First-principles data

At the DFT-r2SCAN level, BaAg3(PO4)2 in C2/m, #12 shows a volume of 14 Å³ per atom.

At the DFT-r2SCAN level, NaFe4ScO8 in R3m, #160 shows a volume of 11 Å³ per atom.

According to r2SCAN+U, BaFeSi2O6 in I4/m, #87 has a volume of 14 Å³ per atom.

According to DFT-r2SCAN, Ag2AcBS4 in I-42m, #121 has a volume of 20 Å³ per atom.

At the DFT-r2SCAN level, Zr2RhH2 in I4/mmm, #139 shows a volume of 13 Å³ per atom.

According to r2SCAN+U, brownmillerite-type Sr2FeScO5 has a volume of 14 Å³ per atom.

According to r2SCAN+rVV10, Cu3Hg(OH)6Cl2 in R-3m, #166 has a volume of 11 Å³ per atom.

At the DFT-r2SCAN level, SrUV2O6 in Pmn21 shows a volume of 12 Å³ per atom.

At the r2SCAN+rVV10 level, Ba2Si5Se12 in P1, #1 shows a volume of 26 Å³ per atom.

According to r2SCAN+rVV10, RbKPdSe6 in P4_2/m, #84 has a volume of 28 Å³ per atom.

According to DFT-r2SCAN, Sc(HF2)F2 in C2/m, #12 has a volume of 15 Å³ per atom.

At the DFT-r2SCAN level, BaSrCrWO6 in F-43m, #216 shows a volume of 12 Å³ per atom.

At the DFT-PBE level, YTi2Ga4 in I4/mmm, #139 shows a volume of 18 Å³ per atom. In experiments on it, the volume is 17.65 Å³/atom (diffraction).

According to r2SCAN+rVV10, Li2InGaS4 in Pc, #7 has a volume of 21 Å³ per atom.

At the DFT-r2SCAN level, LiScCl2 in P6_3/mmc, #194 shows a volume of 17 Å³ per atom.

At the DFT-PBE level, fluorite-type silica in Fm-3m, #225 shows a volume of 8 Å³ per atom. Measurements on SiO2 (P3221) find a volume of 12.57 Å³/atom (diffraction).

According to DFT-PBE, Ga2TeSe2 in I41md has a volume of 30 Å³ per atom. In experiments on Ga2TeSe2 (I41md), the volume is 28.26 Å³/atom (diffraction).

According to r2SCAN+U, AgCoF5 in C2/m, #12 has a volume of 14 Å³ per atom. Experiment gives AgCoF5 (C2/c) a volume of 13.41 Å³/atom (293 K, diffraction).

According to r2SCAN+rVV10, mercury(II) bromide iodide (HgIBr) in Pmc2_1, #26 has a volume of 36 Å³ per atom.

According to DFT-r2SCAN, MgIn2F4 in I4/mmm, #139 has a volume of 17 Å³ per atom.

At the DFT-r2SCAN level, Ti6Sb2N in P-3m1 shows a volume of 16 Å³ per atom.

At the r2SCAN+U level, CdNi2O4 in I4_1/amd, #141 shows a volume of 11 Å³ per atom.

According to r2SCANh, BaAl4S7 in Cm, #8 has a volume of 23 Å³ per atom. When BaAl4S7 (Pmn21) is measured, the volume is 22.61 Å³/atom (293 K, diffraction).

At the r2SCAN+rVV10 level, CuTa2NbS6 in P6_322, #182 (spin-paired calculation) shows a volume of 18 Å³ per atom.

According to DFT-r2SCAN, Yb5Pb3 in P6_3/mcm, #193 has a volume of 31 Å³ per atom. In the lab, Yb5Pb3 (P63/mcm) shows a volume of 32.61 Å³/atom (diffraction).

According to DFT-r2SCAN, RaLu2O4 in Cmcm, #63 has a volume of 16 Å³ per atom.

At the PBE+U level, Ba2CrOsO6 in P6_3mc, #186 shows a volume of 14 Å³ per atom.

According to r2SCAN+rVV10, SiAs2S5 in C2, #5 has a volume of 29 Å³ per atom.

At the DFT-r2SCAN level, Mn2Be3Si in P6_3/mmc, #194 shows a volume of 10 Å³ per atom.

According to r2SCAN+rVV10, CaIn2Te2I2 in P3m1, #156 has a volume of 38 Å³ per atom.

At the r2SCAN0 level, NaLi3Cl4 in Pm-3m shows a volume of 18 Å³ per atom.

At the DFT-PBE level, LiTaW2B6 in P-1, #2 shows a volume of 9 Å³ per atom.